DFT results

C20H18 (space group C2), +3.6% biaxial strain in the (001) plane by PET-MAD-S 1.6+D3(BJ) (machine-learned potential) => cell volume per atom 9.1 A^3/atom; vs experiment: unstrained C20H18 (C2): volume = 9.16 Å³/atom (130 K, diffraction)
TaRh2Al (space group P4/mmm), -1% uniaxial strain along [110] by optB88-vdW => DOS near EF (about ±0.2 eV) 0.502 states/eV per atom, average vF 5.985 10⁵ m/s
V5Ge (space group Cmmm) by mBEEF => calculated band-gap energy 0.00 eV
V2MoO8 (space group Cmm2), +0.75% uniaxial strain along [100] by DFT-HSE06 => calculated band-gap energy 2.03 eV
CaTa2O6 (calcium metatantalate) (space group C2/m) by MACE-MPA-0 (machine-learned potential) => cell volume per atom 14.3 A^3/atom; vs experiment: CaTa2O6 (Pnma): volume = 12.41 Å³/atom (diffraction)
Ni3AgSn2Sb (space group Cm) by WC (remark: doubtful: it includes the strain energy of another functional's geometry) => formation energy from the elements -0.15 eV atom⁻¹
KNbO3 (space group Pm-3m), +3% uniaxial strain along [001], other dimensions held by HSE06+BSE => reflectivity at 589 nm 21.14 %, n at 589 nm 2.702; vs experiment: unstrained KNbO3 (Amm2): refractive index = 2.3
BaAl2NbO6 (space group I-42m), at 6 GPa by BLYP => DOS near EF (about ±0.2 eV) 0.561 states/eV per atom
C8H7ClO2Ru (space group P-1), +1% biaxial strain in the (001) plane by DFT-r2SCAN (remark: doubtful) => reciprocal of the direction-averaged inverse hole effective mass 8.837 m_0
Hf2Sn3S4Se6 (space group P3m1), +0.75% biaxial strain in the (0001) plane by DFT (LDA) => me* 0.52 m_0
MnTe2 (manganese ditelluride) (space group Cmce), +1.6% biaxial strain in the (001) plane, other dimensions held by r²SCAN+rVV10 => DOS near EF (about ±0.2 eV) 0.428 states/eV per atom, spin polarisation near the Fermi level 65.90 %, maximum local spin moment 3.713 Bohr magnetons, strain-induced change in total energy 3.840 meV/atom, mean in-plane stress (negative in compression) 1.450 GPa; vs experiment: unstrained MnTe2 (pyrite, Pa-3): ordered moment = 5 μB (for Mn)
BaNiPb3 (space group I4mm) by DFT-r2SCAN => DOS near EF (about ±0.2 eV) 0.387 states/eV per atom
Sc4PtPd2Zn (space group R-3m) by DFT-PBEsol (remark: without LO-TO splitting) => top zone-centre optical mode 243 cm^-1
Pb2NbIrO6 (space group Fm-3m), on the lattice of Ba2NbIrO6 by DFT-PBEsol => me* 0.27 m_0
Sn3Si3N8 (space group C2), +1.5% uniaxial strain along [001] by DFT-PBEsol => me* 0.25 m_0
LiScPdGe (space group P-43m) by PET-OMat-S (machine-learned potential) => formation energy from the elements -0.56 eV atom⁻¹
SnGe4C (space group Cm) by DFT-PBEsol => DOS near EF (about ±0.2 eV) 0.097 states/eV per atom
C16H24Br4CuN2 (space group C2), on the lattice of C16H24Cl4CuN2 by r²SCAN+D3(BJ) => maximum local spin moment 0.489 Bohr magnetons
Pd7Al (space group I4/mmm), +1.6% biaxial strain in the (001) plane by DFT-PBEsol (remark: doubtful) => strain-induced change in total energy 3.501 meV/atom
Ba2IrCuAl4 (space group Amm2) by PET-MAD-S 1.6 (machine-learned potential) => cell volume per atom 23.7 A^3/atom
MnGeS3 (space group Cmcm) by DFT-r2SCAN => DOS near EF (about ±0.2 eV) 0.448 states/eV per atom, spin polarisation near the Fermi level 44.63 %, maximum local spin moment 3.539 Bohr magnetons
alpha-bismuth(III) selenide, +1% uniaxial strain along [11-20] by GFN1-xTB (tight binding) => strain-induced change in total energy 0.403 meV/atom, uniaxial stress (tension positive) 0.502 GPa
HfMo2N2 (space group Immm) by DFT (LDA) => DOS near EF (about ±0.2 eV) 0.459 states/eV per atom
tetragonal silver thiogallate, +1.6% biaxial strain in the (100) plane by DFT-HSE06 => c 10.62 angstrom, density 4.571 g/cm^3, average nearest-neighbor distance 2.365 angstrom, minimum first-shell coordination distance d_min of Ag 2.573 angstrom, first-shell Ag bond distance (max.) 2.579 angstrom, strain component in the direction normal to (100) -1.999 %; vs experiment: unstrained AgGaS2 (chalcopyrite, I-42d): a = 5.763, c = 10.313 Å (single crystal, 298 K, single-crystal x-ray diffraction), density = 4.72 g/cm³ (X-ray)
ThZrTiO6 (space group Cm), -0.8% uniaxial strain along [100] by DFT-HSE06 => cell volume per atom 13.7 A^3/atom
Ni5BiIn9 (space group P31m) by PET-OMat-S (machine-learned potential) => formation energy from the elements 0.02 eV atom⁻¹
Li2MgHgF6 (space group P4/mmm) by PET-MAD-S 1.6+D3(BJ) (machine-learned potential) => formation energy from the elements -2.51 eV atom⁻¹
B6P3AsSb2 (space group P3m1) by DFT-HSE06 => calculated direct band gap 2.047 eV, reciprocal of the direction-averaged inverse hole effective mass 0.283 m_0
WMoS4 (space group P-6m2) by GFN1-xTB (tight binding) (remark: doubtful: it relaxed to a cell whose proportions differ from the given one's by over 8%) => cell volume per atom 17.3 A^3/atom
Pd4Au5 (space group C2/m) by DFT (LDA) => cell volume per atom 15.5 A^3/atom
Pd4Ag5 (space group Immm), -1.5% biaxial strain in the (100) plane by DFT-r2SCAN => DOS near EF (about ±0.2 eV) 0.347 states/eV per atom, mean in-plane stress (negative in compression) -3.262 GPa
Rb2O8IBr (space group I-4m2), on the lattice of Cs2O8IBr by DD-r²SCANH => calculated band-gap energy 7.43 eV